PET-OMat-S (machine-learned potential) gives Hg3S2Se (space group P3m1) a shear modulus (Hill average) of 16.49 GPa, a Young's modulus (Hill average) of 44.16 GPa, an elastic constant C11 of 73.56 GPa, an elastic constant C12 of 33.64 GPa, an elastic constant C13 of 29.28 GPa and an elastic constant C33 of 79.58 GPa.
PBE predicts that TiNbC (space group #156) has a volume of 13.6 Å³ per atom.
LDA predicts that manganese bismuthide (space group #194) ((11-20)-plane biaxial strain: -2.25%) has a strain normal to the (11-20) plane of 1.873 %.
SevenNet-0 (machine-learned potential) predicts that fluorite-type cobalt disilicide ((001)-plane biaxial strain: -2%) has a volume of 12.8 Å³ per atom. In the lab, unstrained CoSi2 (Fm-3m) shows a volume of 12.87 Å³/atom (diffraction).
PBEsol gives Al3BSb4 (space group P-43m) a theoretical band gap of 0.00 eV.
PBE predicts that 2H-tungsten(IV) selenide ((0001)-plane biaxial strain: -0.75%) has a hole mass (harmonic mean over directions) of 0.942 m_e. When WSe2 (1H monolayer, P63/mmc) is measured, the hole mass is 0.4 m_e (monolayer, doped, scanning SET compressibility).
PBEsol predicts that FeCrSiGe (space group #4) ((100)-plane biaxial strain: +1%) has a density of states within about 0.2 eV of the Fermi level of 0.861 states/eV per atom, a spin polarisation near the Fermi level of -15.94 %, a largest spin moment on one atom of 0.785 μB, an energy relative to the unstrained cell of 2.653 meV/atom and a mean in-plane stress, positive in tension of 3.731 GPa.
MACE-MPA-0 (machine-learned potential) gives RuNiGe2 (space group #4) a bulk modulus of 141 GPa.
PBEsol gives HgZnGaP2 (space group #10) (remark: doubtful: it includes the strain energy of another functional's geometry) a formation energy of 0.11 eV per atom.
PBEsol predicts that rutile germanium(IV) oxide (space group #136) (under uniaxial strain of +1.6% in the [100] direction, other dimensions fixed) has an energy relative to the unstrained cell of 1.838 meV/atom and a uniaxial stress, positive in tension of 4.497 GPa.
PBEsol gives Ti2CSi (space group #25) ((001)-plane biaxial strain: +1.6%) a lattice constant a of 2.842 Å, a lattice constant b of 3.003 Å, a lattice constant c of 6.363 Å, a density of 4.153 g/cm³, a mean distance to the nearest neighbour of 2.272 Å and a shortest distance from Ti to its first shell of neighbours of 2.110 Å.
PBE gives HfZr2WC4 (space group #8) (remark: doubtful: it includes the strain energy of another functional's geometry) a formation energy of -0.75 eV per atom.